Simulation summary

With MACE-MPA-0 (machine-learned potential), we obtain for the (110) tetragonal Y₂CuGa surface (P4/mmm) (film thickness 12.1 Å) a surface energy of 1.04 J/m².
Calculations on monoclinic SrYPd₂ (Pm) with MS0 (remark: doubtful: it includes the strain energy of another functional's geometry) yield an energy of mixing from YPd and SrPd in the Cmcm structure of 66.76 meV/atom.
Calculations on monoclinic Tl₃Al₃Se₄Te₂ (Cm) with rVV10 yield a volume of 31.1 Å³ per atom.
With MACE-MPA-0 (machine-learned potential), we obtain for the (112̄0) trigonal Mn₂Rh₃Ge surface (P3̄m1) (film thickness 6.4 Å) a surface energy of 1.66 J/m².
Calculations on monoclinic Ni₃Cu (C2/m) with MEAM (force field) yield a volume of 11.1 Å³ per atom.
With r2SCAN, we obtain for the (100) orthorhombic KSrBr₃ surface (Cmcm) (film thickness 8.8 Å) an electron affinity of 2.25 eV.
With LDA, we obtain for trigonal NbGe₂ (P3₂12) a density of states within about 0.4 eV of the Fermi level of 0.353 states/eV per atom.
Calculations on a neutral Al-on-P antisite (next to 4 Ga) in Ga3AlP3Sb (Amm2) (32-atom cell) with LDA yield a calculated gap between filled and empty levels of 0.000 eV.
Calculations on neutral argon in an interstitial position in hexagonal Ca₅P₃H (P6₃/mcm) (simulation box of 36 atoms) with GW (G₀W₀@r2SCAN) yield a calculated widest gap near the Fermi level of 1.981 eV and a calculated gap between filled and empty levels of 1.981 eV.
Calculations on cubic MgS (I4̄3m) with PBEsol yield a bulk modulus of 43 GPa. In the lab, MgS (Fm-3m) shows a bulk modulus of 78.9 GPa (powder, high-pressure equation of state).
With PBEsol, we obtain for trigonal LaAuAs (P3m1) a density of states within about 0.2 eV of the Fermi level of 0.669 states/eV per atom, a mean Fermi velocity of 3.579 10⁵ m/s, a shear modulus (Hill average) of 44.63 GPa, a Young's modulus (Hill average) of 115.0 GPa, an elastic constant C11 of 178.5 GPa and an elastic constant C12 of 74.80 GPa.
Calculations on substitutional selenium on the arsenic site (site 1 of 3) in trigonal In₅Al₃P₅As₃ (P3m1) (1-in-9 replacement) with r2SCAN yield a calculated widest gap near the Fermi level of 0.913 eV and a calculated gap between filled and empty levels of 0.000 eV.